formula, space group, system, method, remark, result, measured
GePb₅C₅Sn, Pmm2, -, SevenNet-l3i5 (machine-learned potential), -, formation enthalpy 1.18 eV atom⁻¹, -
PbSrBiSbO₆, F-43m, -, vdW-DF-cx, -, volume 15.7 Å³ per atom, -
Lu₃NiGa₂Al₃, P-62m, -, WC, -, computed energy gap 0.00 eV, -
AgGa₂S₃Cl, Cm, -, r²SCAN, -, bulk modulus B 34 GPa, -
HfPtMn, I4mm, -, HSE06, -, average DOS within approximately ±0.4 eV of the Fermi level 0.462 states/eV per atom; largest atomic spin magnetic moment 4.213 μ_B, -
CS₁₄, R-3m, P = 3 GPa, r2SCAN+D3(BJ)-ATM, -, computed energy gap 2.53 eV, -
RuCo₄Ga₃, P4/mmm, -, LDA, doubtful: it includes the strain energy of another functional's geometry, formation enthalpy -0.20 eV atom⁻¹, -
TiCuAgF₈, P3m1, -, PBEsol, -, average DOS within approximately ±0.4 eV of the Fermi level 0.559 states/eV per atom; spin polarization near the Fermi level -30.03 %; largest atomic spin magnetic moment 0.388 μ_B, -
Co2Pd3Ni3, Pmmm, -, GAM, -, volume 13.1 Å³ per atom, -
Ba₂HfBiO₆, C2/m, -, r²SCAN, doubtful: it includes the strain energy of another functional's geometry, formation enthalpy -2.83 eV atom⁻¹, -
HfCoGe₂, P4/nmm, -, HSEsol, -, volume 15.2 Å³ per atom, -
Sn3Zn2CdS3Se3, Cm, -, HSE06, -, mass density 4.695 g/cc; mean nearest-neighbour (NN) spacing 2.521 Å; lattice parameter along the a axis 15.16 Å; b 4.104 Å; cell length c 10.61 Å; β (conventional cell) 92.41 degrees, -
SrAg₂Sn₂, Pmmn, -, PET-OMat-S (machine-learned potential), -, bulk modulus B 49 GPa, -
Hf₂S₂SeTe, Cm, P = 4 GPa, HSE06+D3(BJ), doubtful, computed energy gap 0.20 eV, -
IrRh₆In, P4/mmm, -, r2SCAN+SOC, "doubtful: the average over energy may be far from the value at the Fermi level itself, and can even change the other way", average DOS within approximately ±0.2 eV of the Fermi level 0.864 states/eV per atom, -
LaCuN₃, R-3m, -, MACE-MPA-0 (machine-learned potential), -, bulk modulus B 157 GPa, -
ZnWO4, P2/c, +1% uniaxial strain along [001], vdW-DF2, "doubtful: the k-points may have missed a band edge, or a crossing of bands", computed energy gap 2.97 eV, -
LiLa₂AuO₂S₂, P-4m2, -, PBEsol, -, elastic-constant Debye temperature T_D 297.9 K, -
Sc₃SnO₂, P6₃/mmc, -, PBEsol, -, average DOS within approximately ±0.4 eV of the Fermi level 0.488 states/eV per atom; polycrystalline shear modulus in the Voigt-Reuss-Hill approximation 81.02 GPa; VRH-averaged elastic modulus E 201.7 GPa; second-order elastic constant C11 235.5 GPa; second-order elastic constant C12 69.60 GPa; second-order elastic constant C13 88.49 GPa, -
Pt5Ni, P4/mmm, spins ferromagnetic, HSE06, -, computed energy gap 0.00 eV, -
MnN₂Se₂, P-3m1, "biaxial ε_∥ = -3%, (0001) plane", PBEsol, -, average DOS within approximately ±0.2 eV of the Fermi level 0.261 states/eV per atom; spin polarization near the Fermi level -49.62 %; largest atomic spin magnetic moment 2.781 μ_B, -
Sc₄AsSb₂Bi, P2/m, -, PET-MAD-S 1.6 (machine-learned potential), -, polycrystalline shear modulus in the Voigt-Reuss-Hill approximation 40.50 GPa; VRH-averaged elastic modulus E 101.5 GPa; isotropic Poisson ratio (VRH) 0.252; aggregate compressional wave velocity V_P 4.525 km/s; polycrystalline transverse sound velocity 2.605 km/s; elastic-constant Debye temperature T_D 296.1 K, -
GaSbO₄ (gallium antimonate), C2/m, under +2.25% shear between [010] and [001], PBEsol, -, total energy per atom referenced to zero strain 0.903 meV per atom; shear stress component 1.003 GPa, -
SiO₂ (silicon(IV) oxide), Fd-3m, -, PET-MAD-S 1.6 (machine-learned potential), -, volume 16.9 Å³ per atom, volume 15.04 Å³/atom (diffraction)
Nb2Co4Pt3, P-3m1, -, PBEsol, -, formation enthalpy -0.21 eV atom⁻¹, -
Mo₃Pt₃Co₂, Pmm2, under +4.5% shear between [001] and [100], rMS-RPBEl, -, net magnetization 0.41 Bohr magnetons per atom, -
beta-plumbous oxide, Pbcm, -0.8% axial strain in the [001] direction, CAM-B3LYP, -, computed E_g (direct) 6.358 eV, "unstrained PbO (P4/nmm): smallest direct gap 2.84 eV (300 K, optical absorption)"
Cd3Zn2Se3Te2, R3m, -, r²SCAN, -, formation enthalpy -0.45 eV atom⁻¹, -
C₄H₁₀N₄Se₂, P-1, P = 4 GPa, rev-vdW-DF2, -, computed E_g (direct) 2.747 eV, -
Hf₃V₅Zn₂, Amm2, -, PBEsol, -, net magnetization 0.12 Bohr magnetons per atom, -
BaIrAlO6, P-31m, -, SevenNet-l3i5 (machine-learned potential), -, formation enthalpy -1.65 eV atom⁻¹, -
CaAl₂S₄ (calcium thioaluminate), I422, -1.6% axial strain in the [100] direction, PBEsol, -, total energy per atom referenced to zero strain 0.850 meV per atom; tension-positive uniaxial stress -0.771 GPa, -